With SevenNet-l3i5+D3(BJ) (machine-learned potential), we obtain for a 2D sheet of Sn4S7Se (Cm) (2L) a cleavage energy E_cl of 0.33 J m⁻². With PBE+D3(BJ), we obtain for a sheet of PbTiCl6 (R3) (1 layer) an E_form of -1.46 eV/atom. With PET-OMat-S (machine-learned potential), we obtain for the CuGaSSe (11-20) surface (P3m1) (slab thickness = 7.9 Å) a surface energy γ of 0.15 J m⁻². Calculations on a 2D sheet of ZnGeBr6 (R3) (number of layers: 1) with HSE06@PBE yield a VBM depth below vacuum of 7.75 eV. Calculations on a thin (11-20)-oriented layer of titanium(II) oxide (roughly 8 Å in thickness, outermost Ti sites occupied by Co) with rVV10 yield an electronic density of states near the Fermi level (within about 0.2 eV) of 0.420 states/eV per atom, a spin polarization P close to the Fermi level of -30.96 % and a maximum spin magnetic moment on a single atom of 1.337 Bohr magnetons. With PET-OMat-S (machine-learned potential), we obtain for Ta2CuPtAl4 (Cmmm) an atomic volume of 15.8 Å^3/atom. With GGA-PBE, we obtain for strontianite (strontium carbonate) (Pnma) a unit-cell edge length a of 6.144 Å, a unit cell dimension b of 5.156 Å, a lattice constant c of 8.481 Å, a mass density of 3.650 g/cm^3, a mean nearest-neighbour distance of 1.556 Å and a separation of the closest pair of atoms of 1.296 Å. In the lab, it shows a = 5.997, b = 5.09, c = 8.358 Å (diffraction, on the paper's own axes) and a density of 3.785 g/cm³ (strontianite, X-ray density from cell). Calculations on the rutile manganous fluoride (001) surface (slab thickness = 6.6 Å) with WC (remark: not the ground state; doubtful: it includes the strain energy of another functional's geometry) yield a surface energy γ of 0.50 J m⁻².